trigonal ordered In₀.₇₅Ga₀.₂₅N (P3m1, #156), +0.5% biaxial strain in the (0001) plane by PBEsol -> cell volume per atom 14.6 Å³ per atom
B2 ZnMn by PBEsol -> cell volume per atom 13.0 Å³ per atom; vs observed: volume = 14.47 Å³/atom (diffraction)
orthorhombic TiSi (Cmmm, #65), +2% biaxial strain in the (100) plane by PBEsol -> cell volume per atom 14.4 Å³ per atom
hcp Pd (P63/mmc) by EAM (force field) -> cell volume per atom 14.8 Å³ per atom; vs observed: Pd (Fm-3m): volume = 14.75 Å³/atom (diffraction)
alpha-NaS (P-62m) by AM05 -> cell volume per atom 23.0 Å³ per atom; vs observed: NaS (R-3m): volume = 26.23 Å³/atom (diffraction)
HfTi3Si3Ge (Pm), -1.6% biaxial strain in the (010) plane by PET-OMAD-S (machine-learned potential) -> cell volume per atom 15.1 Å³ per atom
rhombohedral W₂NbTa₂C₅ (R3̄m, #166), +1.5% biaxial strain in the (0001) plane by PBEsol -> cell volume per atom 10.9 Å³ per atom
zinc-blende ZnSe (F-43m), +1.2% uniaxial strain along [110] by PBE -> cell volume per atom 23.6 Å³ per atom; vs observed: unstrained ZnSe (F-43m): volume = 22.55 Å³/atom (diffraction)
trigonal SiSSe (P3m1, #156) by LDA -> cell volume per atom 19.1 Å³ per atom
tetragonal ordered RbCaAs₀.₅Sb₀.₅ (P4mm, #99), +1.5% biaxial strain in the (001) plane by MACE-MPA-0 (machine-learned potential) -> cell volume per atom 38.0 Å³ per atom
Co3NiSi8 (Pmmm), +3% uniaxial strain along [001] by GFN1-xTB (tight binding) -> cell volume per atom 14.0 Å³ per atom
tetragonal ZrNbBa₂O₆ (P4/mmm, #123) by PBEsol -> cell volume per atom 14.2 Å³ per atom
orthorhombic NbTaO₅ (Pmc2₁, #26), -4.5% uniaxial strain along [100] by PBEsol -> cell volume per atom 12.0 Å³ per atom
CaAgAs (P63/mmc) by PBEsol -> cell volume per atom 21.7 Å³ per atom; vs observed: CaAgAs (P-62m): volume = 21.32 Å³/atom (diffraction)
tetragonal Sn₂LaKO₆ (P4/mmm, #123), +2% biaxial strain in the (001) plane by PBEsol -> cell volume per atom 13.8 Å³ per atom
AgCuAl2 (Pmm2), +1.5% uniaxial strain along [001] by MACE-MPA-0 (machine-learned potential) -> cell volume per atom 15.2 Å³ per atom
tetragonal PbAu₂Ca₂ (P4/mbm, #127), +1% uniaxial strain along [110] by PBEsol -> cell volume per atom 24.4 Å³ per atom; vs observed: unstrained PbAu2Ca2 (P4/mbm): volume = 24.72 Å³/atom (293 K, diffraction)
monoclinic NiFeW₄B₄ (C2/m, #12), +3% biaxial strain in the (100) plane by MACE-MPA-0 (machine-learned potential) -> cell volume per atom 10.8 Å³ per atom
tetragonal Ni₅Fe₄HoSi₄ (I4/mcm, #140) by PBE -> cell volume per atom 12.3 Å³ per atom
trigonal Ca₂BaSb₂ (P3̄m1, #164) by LDA -> cell volume per atom 36.6 Å³ per atom
SrAl2ZrO6 (P4/mmm) by LDA -> cell volume per atom 9.7 Å³ per atom
trigonal ordered CdTe₀.₂₅S₀.₂₅Se₀.₅ (P3m1, #156) by PBEsol -> cell volume per atom 28.5 Å³ per atom
orthorhombic Ga₂InP₂As (Imm2, #44), +2.4% uniaxial strain along [100] by PBEsol -> cell volume per atom 22.9 Å³ per atom
Co3Cu2 (Immm), -0.8% uniaxial strain along [100] by LDA -> cell volume per atom 10.3 Å³ per atom
tetragonal Sc₂CdTe₄ (I4̄, #82), -3% uniaxial strain along [001] by PET-OMat-S (machine-learned potential) -> cell volume per atom 37.7 Å³ per atom
rhombohedral Ga₂InScO₆ (R3, #146), -1.5% biaxial strain in the (0001) plane by r2SCAN -> cell volume per atom 10.7 Å³ per atom
orthorhombic ordered Zr₀.₅Ti₀.₅Pb (Pmma, #51), +3% uniaxial strain along [100] by LDA -> cell volume per atom 21.5 Å³ per atom
rock-salt LaSe (Fm-3m) by PET-MAD-S 1.6 (machine-learned potential) -> cell volume per atom 28.4 Å³ per atom; vs observed: volume = 27.60 Å³/atom (diffraction)
tetragonal Al₄ZnPt (I422, #97), +0.8% uniaxial strain along [001] by PET-OMAD-S (machine-learned potential) -> cell volume per atom 15.9 Å³ per atom
tetragonal CoMoSi₂ (P4/mmm, #123) by MACE-MPA-0 (machine-learned potential) -> cell volume per atom 12.2 Å³ per atom
hexagonal Ru₆Ge₂Si (P6̄, #174) by PW91 -> cell volume per atom 14.3 Å³ per atom
tetragonal CuO (P4₂/mmc, #131) by PBEsol -> cell volume per atom 10.8 Å³ per atom; vs observed: CuO (C2/c): volume = 10.13 Å³/atom (diffraction)